Calculated properties

| crystal | space group | theory | remark | result | measured |
|---|---|---|---|---|---|
| CuTaS3 | Pnma | hybrid DFT (HSE06) | - | calculated E_g^dir 1.04 eV | optical gap 1.0 eV (roughly, at an unstated temperature, by diffuse reflectance, on a powder) |
| K2LiBO3 | C2/m | DFT (r2SCAN) | - | calculated E_g^dir 2.51 eV | - |
| Pr2AlRhO6 | R-3 | DFT (r2SCAN) | 4f levels left out | calculated E_g^dir 2.10 eV | - |
| Li5ON | R-3m | hybrid DFT (HSE06) | - | calculated E_g^dir 3.85 eV | - |
| LuIrF6 | R-3 | hybrid DFT (HSE06) | - | calculated E_g^dir 4.68 eV | - |
| Fe2VO4 | Cmmm | r2SCAN+U | - | calculated E_g^dir 0.77 eV | - |
| Zr3ON3Br | Cmcm | r2SCAN+rVV10 | - | calculated E_g^dir 2.41 eV | - |
| LiCN | P63mc | hybrid DFT (HSE06) | - | calculated E_g^dir 6.68 eV; crystal density 1.27 g/cc | LiCN (orthorhombic, Pnma): density 1.0755 g/cm³ |
| K3VO4 | Pmn21 | hybrid DFT (HSE06) | - | calculated E_g^dir 5.40 eV | - |
| K2ThO3 | P63/mcm | hybrid DFT (HSE06) | - | calculated E_g^dir 4.35 eV | - |
| half-Heusler ErPdSb | - | r2SCAN+rVV10 | 4f levels left out | calculated E_g^dir 1.10 eV | - |
| monoclinic GeP | C2/m | hybrid DFT (HSE06) | - | calculated E_g^dir 1.74 eV | band gap 0.9 eV |
| CsLiMgSn | Pmn21 | hybrid DFT (HSE06) | - | calculated E_g^dir 0.49 eV | - |
| TlPb3BiO5 | P4/nmm | hybrid DFT (HSE06) | - | calculated E_g^dir 0.60 eV | - |
| BeP2O6 | P43212 | hybrid DFT (HSE06) | - | calculated E_g^dir 8.03 eV | - |
| Zr2WSn | F-43m | hybrid DFT (HSE06) | - | calculated E_g^dir 0.07 eV | - |
| Cs2PdI2Cl4 | I4/mmm | hybrid DFT (HSE06) | - | calculated E_g^dir 2.20 eV; crystal density 4.05 g/cc; E_hull (compound itself excluded from the hull) 20 meV/atom | - |
| Rb2PdS2 | Immm | hybrid DFT (HSE06) | - | calculated E_g^dir 2.80 eV | - |
| Y3BiSe6 | P21/m | r2SCAN+rVV10 | - | calculated E_g^dir 1.29 eV | - |
| Fr2PdCl4 | I4/mmm | HSEsol | - | calculated E_g^dir 3.51 eV; crystal density 4.27 g/cc; E_hull (compound itself excluded from the hull) -34 meV/atom | - |
| AgGaI4 | P21/c | hybrid DFT (HSE06) | - | calculated E_g^dir 3.07 eV | - |
| PbPtF6 | R-3m | hybrid DFT (HSE06) | - | calculated E_g^dir 4.36 eV | - |
| Li5Ca2Zr3N7 | R3m | hybrid DFT (HSE06) | - | calculated E_g^dir 1.17 eV | - |
| NaMg4As3 | R-3m | hybrid DFT (HSE06) | - | calculated E_g^dir 1.66 eV | - |
| Fe2OBr4 | C2/m | r2SCAN+U+rVV10 | - | calculated E_g^dir 2.25 eV | - |
| HeCoF3 | I4/mcm | hybrid DFT (HSE06) | - | calculated E_g^dir 4.08 eV; crystal density 3.56 g/cc | - |
| Ca2YI6 | P2/m | r2SCAN+rVV10 | - | calculated E_g^dir 0.67 eV | - |
| RaMn2O4 | Cmmm | DFT (r2SCAN) | - | calculated E_g^dir 0.60 eV | - |
| BiAlO3 | Pbcm | hybrid DFT (HSE06) | - | calculated E_g^dir 4.42 eV | - |
| FeBrF | Cmmm | r2SCAN+rVV10 | - | calculated E_g^dir 0.97 eV | - |
| RbAg(CN)3 | C222 | hybrid DFT (HSE06) | - | calculated E_g^dir 3.04 eV | - |
| NaSiBO4 | I-4 | hybrid DFT (HSE06) | - | calculated E_g^dir 7.88 eV | - |